We ran r2SCAN+D4 on Ce₁₅B₈N₂₅ in No. 167 and found that its magnetic moment is 0.19 Bohr magnetons per atom. When C11b MoSi₂ is calculated with r2SCAN, at 300 K with vibrations, the cell volume per atom is 13.5 Å^3/atom. As measured, MoSi2 (I4/mmm) has a volume of 13.42 Å³/atom (diffraction).